* Pd$_{2}$Si (space group P$\bar{6}$2m): PBE lattice constant a 6.535 Å, lattice constant c 3.516 Å, density 9.229 g/cm³, mean distance to the nearest neighbour 2.485 Å, mean distance from Si to its 9 nearest neighbours 2.562 Å; vs observed: a = 6.48, c = 3.42 Å (C22), density 9.59 g/cm³
* Ba2ZrTiO6 (space group Cm), neutral O vacancy (next to 1 Ti), 30-atom cell, from the pure elements: MACE-MPA-0 (machine-learned potential) formation energy 5.03 eV
* ordered MoS$_{1.5}$Se$_{0.5}$ (space group Pmm2), neutral S vacancy defect (site 2 of 3), 24-site supercell: PBE+D3(BJ) computed widest gap near the Fermi level 0.299 eV, computed gap between filled and empty levels 0.299 eV; vs observed: MoS1.5Se0.5 (alloy, P63/mmc): optical gap 1.79 eV (1 layer, photoluminescence)
* TaVC2 (space group R-3m), Zr substituting for Ta, 1 in 7: PBEsol density of states within about 0.4 eV of the Fermi level 0.417 states/eV per atom
* FeCo (space group Pm$\bar{3}$m), (110) surface plane, 8.0-Å-thick slab: LDA work function 4.90 eV
* Hf$_{2}$In$_{2}$O$_{7}$ (space group C2/m): PBE formation energy -2.53 eV/atom
* LiNi2Sn (space group Fm-3m), (110) surface, 10.6 Å film: PBE surface energy 1.01 J/m2
* TiZr$_{2}$HfN$_{4}$ (space group P2/m): r²SCAN lattice constant a 5.488 Å, lattice constant b 3.181 Å, lattice constant c 5.513 Å
* ordered CdSe$_{0.5}$Te$_{0.5}$ (space group P3m1): PBE0@PBE computed band gap 1.66 eV
* Al$_{2}$CS (space group R3m), (11$\bar{2}$0) surface plane, 10.4-Å-thick slab: PBE surface energy 1.15 J/m2
* FeNi (space group P$\bar{6}$m2), (11$\bar{2}$0) surface plane, 7.4-Å-thick slab: PBEsol (remark: doubtful) density of states within about 0.2 eV of the Fermi level 1.065 states/eV per atom, spin polarisation near the Fermi level -68.46 %
* Al3SbAs2 (space group P3m1), (11-20) surface, 8.3 Å film: r²SCAN ionization energy 5.36 eV